r2SCAN meta-GGA run on orthorhombic PdNiGe(010) in Amm2, orthorhombic, thickness t = 22.2 Å finished: electronic DOS in a window of about ±0.2 eV centered on the Fermi energy = 0.316 states/eV per atom
WC run on tetragonal In2GaP3(100) in I-4m2, tetragonal, thickness t = 6.1 Å finished: E_vac − E_CBM = 4.67 eV
DFT (PBE) run on rhombohedral MnVN2(11-20) in R-3m, rhombohedral, thickness t = 7.2 Å finished: average nearest-neighbour interatomic distance = 1.956 Å, distance between the top and bottom atomic planes of the slab = 5.816 Å, shortest interatomic distance d_min = 1.888 Å
DFT (PBEsol) run on KHS in P21/m, (010) surface, 4.9 Å film finished: distance between the top and bottom atomic planes of the slab = 3.697 Å, shortest interatomic distance d_min = 1.361 Å
optB88-vdW run on hexagonal NbS (niobium monosulfide) in P-6m2, hexagonal, (11-20) face, thickness t = 9.8 Å finished: specific surface energy = 1.45 J/m²
r²SCAN+rVV10 run on trigonal LaY3O6(11-20) in P3m1, trigonal, thickness t = 7.4 Å finished: E_vac − E_CBM = 1.22 eV
DFT (PBE) run on monoclinic YNbO4 (yttrium niobate) in P2/c, monoclinic, (001) face, thickness t = 8.0 Å finished: VBM depth below vacuum = 7.18 eV
r2SCAN meta-GGA run on ScAlB2N4 in P3m1 finished: m_h* (harmonic average over directions) = 0.819 m0
WC run on MnP-type palladium monogermanide in Pnma, orthorhombic finished: electronic DOS in a window of about ±0.4 eV centered on the Fermi energy = 0.274 states/eV per atom
PW91 run on hexagonal TaNb2N3 in P-6m2, hexagonal, Sb atom occupying a Nb lattice site (Sb_Nb), 1 in every 8 substituted (remark: doubtful: the average over energy may be far from the value at the Fermi level itself, and can even change the other way) finished: electronic DOS in a window of about ±0.4 eV centered on the Fermi energy = 0.155 states/eV per atom
DFT-LDA run on FeNiTlTeS in C2221 (remark: not the ground state; doubtful: it includes the strain energy of another functional's geometry) finished: formation energy = -0.22 eV/atom
DFT (PBEsol) run on rutile titania(100), thickness t = 13.9 Å finished: VBM depth below vacuum = 7.60 eV [measured: TiO2 (P42/mnm): ionisation energy = 8.2 eV ((110) face)]
DFT (PBE) run on monoclinic Mg5ZnO6 in P2/m, monoclinic, neutral Mg monovacancy (V_Mg) (site 2 of 3), supercell of 24 atoms finished: theoretical max. energy gap near E_F = 3.543 eV, theoretical energy of the lowest unoccupied state relative to the highest occupied state = 0.000 eV
PBE+D3(BJ) run on monoclinic NbW2S4Se2 in Cm, monoclinic finished: formation energy = -0.90 eV/atom
PBE+D3(BJ) run on monoclinic ordered MoSeTe0.25S0.75 in Cm, monoclinic, neutral S monovacancy (V_S) (site 3 of 3), supercell of 24 atoms finished: average outward relaxation of the first-neighbor shell around the defect = -0.007 Å, maximum host-atom displacement = 0.057 Å
PBE0@PBE run on trigonal ordered In0.25Ga0.75Se0.75S0.25 in P3m1, trigonal finished: theoretical max. energy gap near E_F = 2.123 eV, theoretical energy of the lowest unoccupied state relative to the highest occupied state = 2.123 eV
optB86b-vdW run on VO2 (vanadium dioxide), thin (100)-oriented layer, with a thickness of about 9 Å finished: workfunction = 5.94 eV
DFT-LDA run on tetragonal CoNiSi4 in P4/mmm, tetragonal, neutral Si self-interstitial (Si_i), biaxial ε_∥ = -1% on (001), 24 atoms/cell finished: electronic DOS in a window of about ±0.4 eV centered on the Fermi energy = 0.222 states/eV per atom
DFT (PBE) run on ordered W0.5Mo0.5Se1.5S0.5, two-dimensional (2D) nanosheet (remark: doubtful) finished: E_vac − E_CBM = 3.52 eV
DFT (PBEsol) run on InAs (indium(III) arsenide), Ge atom occupying an As lattice site (Ge_As), 1 in every 16 substituted (remark: doubtful) finished: total magnetic moment per cell = 0.410 Bohr magnetons, maximum spin magnetic moment on a single atom = 0.061 Bohr magnetons
DFT (PBE) run on Na4IrO4 in I4/m finished: maximum spin magnetic moment on a single atom = 1.628 Bohr magnetons
DFT (PBEsol) run on hexagonal argentous oxide in P-3m1, trigonal, Cd atom occupying an Ag lattice site (Cd_Ag), 1 in every 18 substituted finished: electronic DOS in a window of about ±0.4 eV centered on the Fermi energy = 0.516 states/eV per atom
DFT (PBEsol) run on trigonal ordered MgS0.75Te0.25 in P3m1, trigonal finished: a = 4.156 Å, lattice parameter c = 13.31 Å
DFT (PBEsol) run on CoPd2Ni in Pmm2, (110) surface, 8.5 Å film finished: net magnetization = 0.83 Bohr magnetons per atom
DFT-LDA run on ReSSe in P-3m1, sheet, 4 layers finished: electronic DOS in a window of about ±0.2 eV centered on the Fermi energy = 0.604 states/eV per atom
DFT (PBE) run on wurtzite ZnO in P63mc, (10-10) surface, 11.4 Å film finished: VBM depth below vacuum = 5.82 eV [measured: ionisation energy = 7.82 eV ((10-10) face)]
DFT (PBEsol) run on monoclinic ordered Sc0.75Al0.25N(010) in C2/m, monoclinic, thickness t = 7.7 Å finished: E_vac − E_CBM = 2.94 eV
r²SCAN+rVV10 run on orthorhombic ZrO2 (zirconium oxide) in Pca2_1, orthorhombic finished: theoretical max. energy gap near E_F = 4.386 eV, theoretical energy of the lowest unoccupied state relative to the highest occupied state = 4.386 eV [measured: ZrO2 (phase not stated): band gap = 5.8 eV (indirect)]
PBE+D3(BJ) run on MoSTe in P-3m1, sheet, 1 layer (remark: doubtful) finished: VBM depth below vacuum = 4.46 eV
PET-OMat-S (machine-learned potential) run on bcc strontium(001), thickness t = 21.0 Å finished: specific surface energy = 0.29 J/m²
DFT (PBEsol) run on half-Heusler TiPtGe in F-43m, (110) surface, 8.4 Å film (remark: doubtful: the gap is so narrow that the bands may be crossed or inverted) finished: theoretical smallest valence-to-conduction band gap at the same k-point = 0.080 eV
LAK run on orthorhombic ordered Sn0.5Ge0.5O2(010) in Cmmm, orthorhombic, thickness t = 13.1 Å (remark: doubtful: it includes the strain energy of another functional's geometry) finished: specific surface energy = 1.33 J/m²